Simulation summary

At the HSE06 hybrid DFT level, TaNb6 intermetallic in I4/mmm, #139 ((001) plane strained biaxially by +1.6%) shows an atomic volume of 18.1 Å³/atom. At the DFT (PBEsol) level, molybdenum manganese fluoride (MoMnF5) in C2/c, #15 shows a net spin moment of 0.29 μB per atom. At the SevenNet-0 (machine-learned potential) level, Mg4HgO5 in C2/m shows a lowest optical phonon frequency at Γ (imaginary shown as negative) of 92.73 cm⁻¹. According to DFT (PBEsol), Ta3PdPt2 intermetallic in P4/mmm, #123 has an electronic DOS in a window of about ±0.2 eV centered on the Fermi energy of 0.637 states/eV per atom, an isotropic shear modulus μ (Hill approximation) of 115.2 GPa, a VRH-averaged elastic modulus E of 300.7 GPa, a stiffness matrix element C11 of 466.5 GPa, a stiffness matrix element C12 of 119.6 GPa and a stiffness matrix element C13 of 177.4 GPa. At the r2SCAN meta-GGA level, magnesium lead chloride (Mg2PbCl6) in P-31m, #162 (+3% biaxial strain parallel to (0001), zero out-of-plane strain) (remark: doubtful) shows a directionally averaged hole effective mass (harmonic mean) of 1.088 m0. According to HSE06 hybrid DFT, TaWNiAl intermetallic in F-43m, #216 (remark: doubtful: it includes the strain energy of another functional's geometry) has a formation energy per atom of -0.01 eV per atom. According to vdW-DF2, InGaAl2BSb5 in Cm, #8 (remark: doubtful: the gap is so narrow that the bands may be crossed or inverted) has a theoretical E_g (direct) of 0.085 eV. Experimentally, SrNbNO2 (perovskite, I4/mcm) has a band gap of 1.8 eV (powder, UV-vis diffuse reflectance spectroscopy). At the DFT (PBEsol) level, SrNbNO2 in P4mm, #99 shows a theoretical E_g (direct) of 1.323 eV. At the HSE06 hybrid DFT level, Gd2Ag2In intermetallic in P4/mbm, #127 (constrained to the Gd2Ni2In lattice) shows a theoretical band-gap energy of 0.00 eV. At the r2SCAN meta-GGA level, lithium nickel lead oxide (Li2NiPbO4) in P2/m, #10 shows an electron band mass of 0.45 m0. According to r2SCAN meta-GGA, WPd2NiGe2 in P-4m2 (at 12 GPa) has a theoretical band-gap energy of 0.00 eV. According to DFT (PBEsol), ordered W0.5Mo0.5Pt in Cmmm, #65 has a transverse sound velocity v_t of the polycrystalline aggregate of 2.957 km/s and a θ_D^el of 397.8 K. According to DFT (PBEsol), ordered Mg0.75Hg0.25Te0.25Se0.75 in R3m, #160 has a theoretical band-gap energy of 1.07 eV. According to PET-OMat-S (machine-learned potential), palladium zinc oxide (PdZnO2) in R-3m, #166 has an isotropic shear modulus μ (Hill approximation) of 50.54 GPa, a VRH-averaged elastic modulus E of 134.6 GPa, a stiffness matrix element C11 of 153.8 GPa, a stiffness matrix element C12 of 85.17 GPa, a stiffness matrix element C13 of 97.52 GPa and a stiffness matrix element C33 of 469.6 GPa. At the r2SCAN+SOC level, Re3Pt12Cu in P4/mmm (+1.5% shear strain between [001] and [100]) shows a theoretical band-gap energy of 0.00 eV. According to r2SCAN meta-GGA, Al5N3PAs in R3m, #160 (at p = 5 GPa) has an electronic DOS in a window of about ±0.2 eV centered on the Fermi energy of 0.119 states/eV per atom. At the r2SCAN+D3(BJ) level, C20H20F6O4PS12 in P-1, #2 (at p = 1.5 GPa) shows a longest P bond length in the first coordination shell of 1.624 Å and a relative volume change of -7.999 %. At the r2SCAN+D3(BJ) level, C10H7As3 in P-1 shows a theoretical E_g (direct) of 1.628 eV. At the DFT (PBEsol) level, ordered Rb0.4Na0.6Br in C2/m, #12 shows a directionally averaged hole effective mass (harmonic mean) of 1.240 m0. According to TASK, Fe5Co2 intermetallic in C2/m, #12 has a theoretical band-gap energy of 0.00 eV. At the HSE06 hybrid DFT level, ordered Hf0.5Ti0.5Rh3 in P4/mmm, #123 ((001) plane strained biaxially by -1.2%) shows an atomic volume of 14.1 Å³/atom. According to r2SCAN meta-GGA, ordered Cu2Al0.5In0.5S3 in Cm, #8 (+2% axial strain in the [001] direction) has a longest Cu bond length in the first coordination shell of 2.354 Å and a strain averaged over the two transverse directions of -0.667 %. According to HSE06 hybrid DFT, LiNiC2O6 in R-3, #148 has a largest on-site spin moment of 1.469 μ_B. At the rVV10 level, C10H16N2O2 in P-1, #2 (remark: without LO-TO splitting) shows a maximum zone-center phonon frequency (no LO-TO splitting) of 3321 cm⁻¹. As measured, C18H14O2S2 (P-1) at ambient pressure has a volume of 10.94 Å³/atom (293 K, diffraction). According to PET-MAD-S 1.6+D3(BJ) (machine-learned potential), C18H14O2S2 in P-1 (at 2 GPa) has an atomic volume of 9.1 Å³/atom. At the rVV10 level, C4H12Si in Pnma, #62 (at p = 2 GPa) shows an electron band mass of 0.57 m0. According to rev-vdW-DF2+SOC, NbPt2SSe5 in P3m1 has an electronic DOS in a window of about ±0.2 eV centered on the Fermi energy of 0.404 states/eV per atom. Experimentally, unstrained Cu2HgGeS4 (I-42m) has a volume of 19.84 Å³/atom (diffraction). At the HSE12+SOC level, stannite Cu2HgGeS4 in I-42m (+2% biaxial strain in the (100) plane) shows an atomic volume of 20.4 Å³/atom. At the WC level, RuNi3 intermetallic in Pm-3m, #221 (remark: doubtful) shows a mean magnitude of the group velocity on the Fermi surface of 2.414 10⁵ m/s. At the DFT (PBEsol) level, Ni6CoAl intermetallic in P4/mmm, #123 shows a net spin moment of 0.48 μB per atom. According to r2SCAN+rVV10, Ta4SiC5 in R3m has an atomic volume of 12.7 Å³/atom. At the WC level, lithium samarium gold phosphide (LiSmAu2P2) in P-3m1, #164 shows an electronic DOS in a window of about ±0.2 eV centered on the Fermi energy of 1.395 states/eV per atom, a spin polarization near the Fermi level of 85.45 % and a largest on-site spin moment of 5.457 μ_B.